Crystal & Functional & V/N [Å³/atom] & experiment \\
\hline
bunsenite (nickelous oxide) & LAK & 9.4 & volume = 9.08 Å³/atom (diffraction) \\